compound & symmetry & case & lab value & functional & theoretical E_g [eV] \\
\hline
scheelite-type calcium molybdate & I41/a & - & band gap = 4.76 eV (single crystal, optical absorption edge) & r2SCAN0 & 6.12 \\
Ga3BN3As & P3m1 & - & - & HSE06 & 0.34 \\
wurtzite magnesium selenide & P63mc & biaxially strained by +0.75% in the (11-20) plane & unstrained MgSe (zinc blende, F-43m): band gap = 4.05 eV (300 K) & PBEsol & 2.52 \\
Na2SrPbI6 & R3 & - & - & DSH & 5.13 \\